DFT results

Formula; Space group; System; Functional; Remark; net magnetization [Bohr magnetons per atom]; experimental value
Mn₂SSe₂; -; ultrathin sheet; r²SCAN+rVV10+SOC; -; 1.6; -
Zr₂Ti₂Mn₃Rh; P4/mmm, no. 123; 4 + 4 superlattice; WC; doubtful: the result may owe much to the strain of another method's geometry; 0.5; -
zircon-type dysprosium vanadate; -; -; PBEsol+U; -; 0.8; -
hübnerite (manganese tungstate); -; -; PBEsol+U; not the ground state; 0.8; -
TaNbCo₃Ru; P2/m, no. 10; 1 + 1 superlattice; mBEEF; doubtful; 0.8; -
MnSeTe; -; ultrathin sheet; HSE03; -; 1.1; -
U₂BiSbTe₂; P2₁/m, no. 11; 2 + 2 superlattice; HSE06; -; 1.0; -
Co2FeGa; Fm-3m; -; HSE06; -; 1.4; saturation moment per atom = 1.292 μB